Within r2SCAN, erbium aluminum germanide (Er6Al2Ge7) in C2/m, monoclinic is found to have a volume per atom of 20.7 Å^3/atom.

Within r2SCAN, intermetallic Au3In2 in P-3m1, trigonal is found to have a volume per atom of 21.2 Å^3/atom.

Within r2SCAN, CuGa3As2Te2 in P-4m2 is found to have a volume per atom of 24.9 Å^3/atom.

erbium magnesium silicide (Er2MgSi2) in P4/mbm, tetragonal was studied in r2SCAN, where its volume per atom equals 21.0 Å^3/atom.

Within r2SCAN, strontium magnesium antimonide (SrMg5Sb4) in P-3m1, trigonal is found to have a volume per atom of 28.3 Å^3/atom.

Within r2SCAN, intermetallic Mn4Fe3Al in R-3m, rhombohedral is found to have a volume per atom of 12.7 Å^3/atom.

indium gallium nitride (InGaN2) in I-42d, tetragonal was studied in r2SCAN, where its volume per atom equals 13.3 Å^3/atom.

Within r2SCAN, niobium gallium carbide (Nb3GaC) in Pm-3m, cubic is found to have a volume per atom of 15.7 Å^3/atom.

Within r2SCAN, actinium nickel silicide (AcNi5Si3) in Cmcm, orthorhombic is found to have a volume per atom of 14.3 Å^3/atom.

zinc molybdenum nitride (ZnMoN2) in P6_3mc, hexagonal was studied in r2SCAN, where its volume per atom equals 10.5 Å^3/atom.

Within r2SCAN, CsCl-type HfCo is found to have a volume per atom of 15.9 Å^3/atom. Experiment gives HfCo (Pm-3m) a volume of 15.84 Å³/atom (diffraction).

Within r2SCAN+rVV10, titanium telluride (Ti5Te4) in I4/m, tetragonal is found to have a volume per atom of 22.4 Å^3/atom. When Ti5Te4 (I4/m) is measured, the volume is 21.65 Å³/atom (diffraction).

tantalum boride (Ta2B) in I4/mcm, tetragonal was studied in r2SCAN, where its volume per atom equals 13.6 Å^3/atom. As measured, Ta2B (I4/mcm) has a volume of 13.56 Å³/atom (diffraction).

Within r2SCAN, intermetallic Hf3Pd2In3 in P-62m, hexagonal is found to have a volume per atom of 20.0 Å^3/atom.

Within r2SCAN, orthorhombic LaInO3 in Pnma is found to have a volume per atom of 14.1 Å^3/atom. Measurements on it find a volume of 13.97 Å³/atom (295 K, diffraction).

Within r2SCAN+rVV10, rock-salt LuTe in Fm-3m, cubic is found to have a volume per atom of 26.9 Å^3/atom. In experiments on LuTe (Fm-3m), the volume is 26.48 Å³/atom (diffraction).